Simulation summary

In the lab, unstrained CrSiTe3 (layered rhombohedral R-3) shows a band gap of 0.4 eV (single crystal, 300 K, UV-visible absorption). We ran HISS on rhombohedral CrSiTe3 (space group R-3) (uniaxial strain ε = +0.8% along [1-100]) and found that its calculated band gap is 1.00 eV.